Within LAK, α-tin (+0.5% biaxial strain in the (001) plane) is found to have a mean atomic volume of 38.3 Å³ per atom. As measured, unstrained Sn (Fd-3m) has a volume of 34.19 Å³/atom (diffraction).

Within WC, 10H-zinc sulfide (started as P63mc) is found to have a mean atomic volume of 19.7 Å³ per atom. In experiments on it, the volume is 19.76 Å³/atom (10-layer polytype, diffraction).

Within PET-OMat-S (machine-learned potential), In6GaP5As2 in I4mm (+1.6% biaxial strain in the (001) plane) is found to have a mean atomic volume of 22.4 Å³ per atom.

MnGaTaO5 in C2/c was studied in PBE+U, where its mean atomic volume equals 12.6 Å³ per atom.

Within GGA-PBEsol, Ti5S8 in C2/m is found to have a mean atomic volume of 17.3 Å³ per atom.

Within GGA-PBE, antiperovskite Ca3SnO is found to have a mean atomic volume of 22.7 Å³ per atom. In the lab, Ca3SnO (Pm-3m) shows a volume of 22.59 Å³/atom (diffraction).

Within GGA-PBEsol, GaAl7N8 in Cm is found to have a mean atomic volume of 10.6 Å³ per atom.

Within GGA-PBE, MgCdZn2Te4 in Pm is found to have a mean atomic volume of 32.3 Å³ per atom.

TaNb5N6 in Cm was studied in r²SCAN, where its mean atomic volume equals 10.9 Å³ per atom.

BiAs (bismuth arsenide) in R3m was studied in PET-OMAD-S (machine-learned potential), where its mean atomic volume equals 27.4 Å³ per atom.

Ba2YCo4O8 in Cmmm was studied in GGA-PBE, where its mean atomic volume equals 13.4 Å³ per atom.

Within GFN1-xTB (tight binding), Cu (copper) in Fm-3m is found to have a mean atomic volume of 14.0 Å³ per atom. Experiment gives Cu (Fm-3m) a volume of 11.58 Å³/atom (diffraction).

λ-manganese dioxide was studied in r²SCAN (remark: not the ground state), where its mean atomic volume equals 10.8 Å³ per atom. Measurements on MnO2 (P42/mnm) find a volume of 9.30 Å³/atom (diffraction).

Cs2HgF4 in I4/mmm (at 2 GPa) was studied in SevenNet-0 (machine-learned potential), where its mean atomic volume equals 22.2 Å³ per atom.

Within GGA-PBEsol, Cs2NaSbCl6 in P4/mmm (P4/mmm order with 33% unlike pairs) is found to have a mean atomic volume of 31.5 Å³ per atom.

HfFeSe in F-43m was studied in GGA-PBE, where its mean atomic volume equals 16.3 Å³ per atom.

Within PW91, RbKCl2 in P4/mmm (+0.5% uniaxial strain along [100]) is found to have a mean atomic volume of 35.4 Å³ per atom.

Within MACE-MPA-0+D3(BJ) (machine-learned potential), beta-silicon nitride in P6_3/m is found to have a mean atomic volume of 10.4 Å³ per atom. As measured, it has a volume of 10.42 Å³/atom (diffraction).

HfZr2TiO8 in Pm (-0.5% uniaxial strain along [001]) was studied in PET-MAD-S 1.6 (machine-learned potential), where its mean atomic volume equals 19.9 Å³ per atom.

Within GGA-PBEsol, Sr2TiNbO6 in P4/mmm (+0.8% biaxial strain in the (100) plane) is found to have a mean atomic volume of 12.5 Å³ per atom.

Within optB88-vdW, Co2NiSi6 in P-3m1 (at 4 GPa) is found to have a mean atomic volume of 12.7 Å³ per atom.

TlO4Cl in F-43m (+1.5% biaxial strain in the (001) plane) was studied in GGA-PBE, where its mean atomic volume equals 20.1 Å³ per atom. In the lab, unstrained TlO4Cl (F-43m) shows a volume of 18.36 Å³/atom (diffraction).

Within GGA-PBE, Cd2HfSnO6 in R3 is found to have a mean atomic volume of 13.5 Å³ per atom.

Within r2SCAN+rVV10, CaSe2 in I4/mmm (+3% uniaxial strain along [001]) is found to have a mean atomic volume of 27.2 Å³ per atom.